CoPd2Ni (Pmmm), (110) surface, 4.3 Å film by GGA-PBEsol => net magnetization 0.83 Bohr magnetons per atom
MnFeNi (I4mm) by PET-OMat-S (machine-learned potential) (remark: not the ground state) => Hill-averaged shear modulus GH 66.26 GPa, E_Hill 161.6 GPa, elastic tensor component C11 229.8 GPa, elastic tensor component C12 -18.48 GPa, elastic tensor component C13 70.63 GPa, elastic tensor component C33 160.3 GPa [measured: MnFeNi (alloy, Fm-3m): shear modulus = 76.1 GPa (293 K)]
trigonal ordered Zr₀.₅Ti₀.₅SiO₄ (P3, No. 143) by HSE06 => calculated Eg 5.95 eV
dhcp elemental silver, (0001) slab, slab thickness = 7.0 Å by r2SCAN+D3(BJ) (remark: doubtful: it includes the strain energy of another functional's geometry) => surface formation energy 1.30 J/m2 [measured: Ag (Fm-3m): mean surface energy = 1.1 J/m² (solid-vapour, at the melting point)]
HfNbO4 (Pmmn), (010) surface, 5.4 Å film by r²SCAN => surface formation energy 1.48 J/m2
SiGe5N8 (Cc), neutral N vacancy (site 5 of 8), 28-atom cell by GGA-PBEsol => average outward breathing displacement of the defect's nearest neighbours -0.080 Å, max. displacement of host atoms 0.250 Å
titanium monosilicide, slab cut parallel to the (010) plane, thickness of about 10 Å, with substitution of the outermost Ti by Hf by LDA => calculated Eg 0.00 eV
rhombohedral ordered Na₀.₇₅Li₀.₂₅TaO₃ (R32, No. 155) by GGA-PBEsol => heat of formation -2.73 eV per atom
PbAlS2F (P4/mmm), neutral Pb-on-S antisite, 30-atom cell by GGA-PBEsol (remark: doubtful: the moment doesn't fit the electron count, so bands are partly filled on this k-mesh) => M_tot per cell 0.518 μ_B, largest atomic spin magnetic moment 0.071 μ_B
trigonal CuAl₂ (P3̄m1, No. 164) by GGA-PBEsol => average DOS within approximately ±0.4 eV of the Fermi level 0.266 states/eV per atom
trigonal ordered In₀.₇₅Al₀.₂₅N (P3m1, No. 156), titanium-on-indium substitution (TiIn) (site 1 of 3), 1 of 12 replaced by GGA-PBEsol => length of lattice vector a 3.414 Å, cell parameter along the c axis 11.15 Å, average bond length at the dopant site (4 nearest neighbors) 1.944 Å, relative change in mean atomic volume -0.936 %
zinc-blende gallium(III) phosphide, cadmium-on-gallium substitution (CdGa), 1 of 16 replaced by rSCAN => calculated largest eigenvalue gap in the neighborhood of the Fermi level 1.798 eV, calculated HOMO-LUMO gap 0.000 eV [measured: undoped GaP (zincblende, F-43m): band gap = 2.25 eV (300 K)]
rock-salt zirconium mononitride by LDA => average DOS within approximately ±0.2 eV of the Fermi level 0.337 states/eV per atom, avg. Fermi velocity vF 10.11 10⁵ m/s
Ag₃Ni₂, slab cut parallel to the (100) plane, thickness of about 8 Å, with substitution of the outermost Ag by Cu by GGA-PBEsol => work function φ 4.87 eV
AlFe₂B₂ MAB phase, nitrogen-on-boron substitution (NB), x_N = 10% by GGA-PBEsol => average DOS within approximately ±0.4 eV of the Fermi level 0.505 states/eV per atom, spin polarization ratio near the Fermi energy -3.42 %, M_tot per cell 8.286 μ_B, largest atomic spin magnetic moment 1.113 μ_B
NiSi2 (Fm-3m), Fe substituting for Ni, 1 in 8 by GGA-PBEsol => substitution energy E_sub -0.79 eV